crystal & symmetry & case & measured & theory & remark & computed band gap [eV] \\
\hline
Sr3As2O4Te2 & R-3m & - & - & HISS+SOC & - & 2.1 \\
monoclinic ordered Zr$_{0.5}$Ti$_{0.5}$O$_2$ & P2/c & -3% (010) biaxial strain & unstrained Zr0.5Ti0.5O2 (alloy, Pbcn): band gap 3.65 eV (diffuse reflectance at room temperature) & HSE06 & - & 4.8 \\
C3H4I2O2 & P21/c & - & - & r2SCAN+D3(BJ) & - & 3.0 \\
tetragonal N$_4$NbZr$_4$ & I4/m & cell parameters taken from Ti$_4$NbN$_4$ & - & PBEsol & - & 0.0 \\
monoclinic Cd$_3$KLiO$_4$ & Cm & cell parameters taken from KLiZn$_3$O$_4$ & - & evGW@r2SCAN & - & 2.5 \\
orthorhombic Ag$_2$SiTe$_3$ & Imm2 & uniaxial [100] strain of +1.5% & - & HSEsol & - & 0.0 \\
Nb2CrFe3 & P63/mmc & -1.2% uniaxial strain along [0001] & - & PBEsol & - & 0.0 \\
Pb2CdBeSe4 & P3m1 & - & - & WC & - & 0.6 \\
Fe2Co2Sn & R-3m & - & - & HSE03 & - & 0.0 \\
orthorhombic Br$_3$InMg & Pnma & - & - & HSE06@PBE & - & 2.6 \\
monoclinic As$_3$BiSe$_6$ & P2$_1$/m & +0.75% (001) biaxial strain & - & GW (G0W0@r2SCAN) & doubtful: the step to a band edge, which was taken from another method's bands, may not hold here & 0.9 \\
trigonal Br$_4$Cl$_2$Pb$_3$ & P$\bar{3}$m1 & cell parameters taken from Sn$_3$Cl$_2$Br$_4$ & - & HSE12s & - & 3.5 \\
zircon-type lanthanum vanadate & - & +2% axial strain along [100] at fixed cross-section & unstrained LaVO4 (monoclinic monazite, P21/c): band gap 3.5 eV (powder) & r²SCAN & - & 3.4 \\
orthorhombic CH$_3$Cl & Cmc2$_1$ & - & - & rVV10 & - & 5.3 \\
tetragonal MnNiRhTa & I$\bar{4}$m2 & uniaxial [001] strain of +1.5% & - & PBEsol & - & 0.0 \\
Pd6AuCu2Sn3 & Pmmm & -2.25% biaxial strain in the (010) plane & - & HSE06 & - & 0.0 \\
monoclinic C$_6$H$_4$S$_4$ & P2$_1$/c & at p = 3 GPa & - & r2SCAN+D3(BJ) & - & 1.1 \\
orthorhombic HgLi$_2$S$_2$Se$_2$Si & Fmm2 & - & - & r²SCAN & - & 1.6 \\
orthorhombic SSe$_2$SnZn$_2$ & Imm2 & - & - & PBEsol & - & 0.0 \\
orthorhombic Al$_2$Ga$_3$N$_6$Y & C222 & - & - & TASK & - & 3.3 \\
rhombohedral potassium hexabromopalladate(IV) & R$\bar{3}$ & - & - & HSE12 & - & 1.7 \\
trigonal silicon carbide & P3m1 & +2% axial strain along [1$\bar{1}$00] at fixed cross-section & unstrained SiC (2H, P63mc): band gap 3.3 eV (298 K, indirect, approximate) & GFN1-xTB (tight binding) & - & 2.2 \\
In5Br4I & C2/m & +2.4% shear strain between [001] and [010] & - & HSE06 & - & 1.8 \\
rhombohedral magnesium metagermanate & R3 & -2.4% (0001) biaxial strain & unstrained MgGeO3 (Pbca): optical gap 5.68 eV (polycrystal, 295 K, diffuse reflectance) & HSE06 & - & 4.9 \\